wurtzite-stannite Cu2MnSiS4: theory against experiment

Curie-Weiss temperature: expt.: -12.5 K (from the magnetic susceptibility, on a polycrystal) | calculated: DFT-r2SCAN -24 K
Density: expt.: 3.7431 g/cm³ (orthorhombic, calculated from X-ray cell) | calculated: DFT-PBE 3.76 g/cm³; DFT-r2SCAN 3.82 g/cm³; DFT-HSE06 3.718 g/cm³; r²SCAN+rVV10 3.86 g/cm³
Néel temperature: expt.: 8 K (for Mn, of the Mn moments, from the magnetic susceptibility, on a polycrystal) | calculated: DFT-r2SCAN 8.9 K